1. Si2CGe (space group R3m): PBEsol (remark: doubtful: it includes the strain energy of another functional's geometry) ΔE_f 0.35 eV atom⁻¹
2. 3C-SiC (space group F-43m): r2SCAN (remark: doubtful: it includes the strain energy of another functional's geometry) ΔE_f -0.36 eV atom⁻¹; vs expt.: formation enthalpy -65.3 kJ/mol (β, cubic, 298 K)
3. Al2Ga2As3Sb (space group Pmm2): LDA (remark: doubtful: it includes the strain energy of another functional's geometry) ΔE_f -0.33 eV atom⁻¹
4. In3GaAlP5 (space group R3m): r2SCAN ΔE_f -0.44 eV atom⁻¹
5. LiMoC2 (space group R-3m): LDA (remark: doubtful: it includes the strain energy of another functional's geometry) ΔE_f 0.59 eV atom⁻¹
6. AuCu3 (space group P-6m2): PW91 ΔE_f 0.07 eV atom⁻¹; vs expt.: AuCu3 (Pm-3m): formation enthalpy -28.45 kJ/mol (quoted from Orr)
7. Bi2Sb2Se3Te3 (space group Cm): PBE ΔE_f -0.24 eV atom⁻¹
8. orthorhombic NiGe (space group Pnma): PBE (remark: doubtful: it includes the strain energy of another functional's geometry) ΔE_f -0.25 eV atom⁻¹